Calculated properties

Ga2Te2S in Cc, #9 by GAM => orientationally averaged electronic relative permittivity εr,∞ 6.986, directionally averaged long-wavelength refractive index 2.643
FrGe2F5 in I4/mmm, #139 by GGA-PBEsol => mh* (harmonic average over directions) 0.542 m0
In2S2Se in Immm by revM06 => calculated energy band gap 2.63 eV
hexagonal yttrium disilicide, +1.2% uniaxial strain along [1-100] by HISS (remark: doubtful) => E(ε) − E(0) -0.296 meV atom⁻¹
LiF2 in P-1, #2 by PET-OMat-S (machine-learned potential) => volume per atom 11.6 Å3/atom
rocksalt cadmium selenide, at 2 GPa by r²SCAN (remark: doubtful: the average over energy may be far from the value at the Fermi level itself, and can even change the other way) => density of states N(E) averaged over approximately EF ± 0.2 eV 0.169 states/eV per atom, mean carrier speed at the Fermi energy 3.216 10⁵ m/s
Ba4SeTe3 in Pmmm, at 4.5 GPa by GGA-PBEsol (remark: without LO-TO splitting) => ω_max(Γ) 140 cm-1
In3AlSb2As2 in R3m by r²SCAN => ρ 5.247 g/cm^3, nearest-neighbor distance averaged over all atoms 2.645 angstrom, unit cell dimension a 4.401 angstrom, cell parameter along the c axis 43.29 angstrom, avg. NN distance at the Sb site (4 neighbors) 2.778 angstrom
KO in P42/mnm by PET-MAD-S 1.6+D3(BJ) (machine-learned potential) (remark: doubtful: it relaxed to a cell whose proportions differ from the given one's by over 8%) => volume per atom 19.7 Å3/atom [measured: KO (Cmce): volume 19.10 Å³/atom (diffraction)]
MoVGe4 in C2/m, #12 by r²SCAN => intrinsic resistivity at 300 K 22.5 uOhm cm
GaNiTi in P-62m, #189 by LDA => density of states N(E) averaged over approximately EF ± 0.2 eV 0.666 states/eV per atom
Zn3AuMg2 in R-3m, #166 by SCAN+rVV10 => ΔEf -0.39 eV per atom
Ag3BiTe4 in I4/mmm by r²SCAN => frequency of the lowest Γ-point optical mode (negative values denote imaginary frequencies) 28.50 cm-1
HfGe3O8 in P2/m, #10 by GGA-PBEsol (remark: without LO-TO splitting) => ω_max(Γ) 809 cm-1
Co3IrSi4 in R3, #146 by TASK => calculated energy band gap 0.00 eV
BiSb5WO12 in P1, #1 by r²SCAN => ρ 6.442 g/cm^3, nearest-neighbor distance averaged over all atoms 1.962 angstrom, unit cell dimension a 6.832 angstrom, lattice parameter b 6.967 angstrom, cell parameter along the c axis 6.980 angstrom, average distance between Bi and its 7 nearest neighbours 2.562 angstrom
Al2GaB2As5 in R3m, #160 by r²SCAN => mh* (harmonic average over directions) 0.225 m0
YLaPdCu in F-43m by r²SCAN => density of states N(E) averaged over approximately EF ± 0.2 eV 0.695 states/eV per atom, mean carrier speed at the Fermi energy 4.690 10⁵ m/s, orientationally averaged unscreened plasma frequency 4.715 eV, directionally averaged resistivity–mean free path product 11.70 10⁻¹⁶ Ω m²
Mo2TiHf in Fm-3m, #225 by HSE => density of states N(E) averaged over approximately EF ± 0.2 eV 1.217 states/eV per atom, mean carrier speed at the Fermi energy 5.411 10⁵ m/s
Mg3SSe2 in Immm, +1% biaxial strain in the (001) plane by HSE06+BSE => refractive index at λ = 589 nm from the Bethe–Salpeter equation 2.651
ZnHg2PbSe4 in Pm, #6 by B1WC => calculated min. direct gap 1.576 eV
NaCdGaTe3 in Cm by r²SCAN (remark: doubtful: the cell is unstable against strain in DFT) => shear modulus (VRH average) 6.30 GPa, Hill Young's modulus EH 17.68 GPa, νH 0.403, longitudinal wave velocity of the polycrystalline aggregate 2.881 km s⁻¹, shear sound speed (polycrystalline) 1.164 km s⁻¹, θD from elastic constants 120.0 K
Ag3Na2KSbP in R3m, #160 by rev-vdW-DF2 => mh* (harmonic average over directions) 0.259 m0
MgZnSSe in P-4m2 by r²SCAN0 => calculated energy band gap 4.25 eV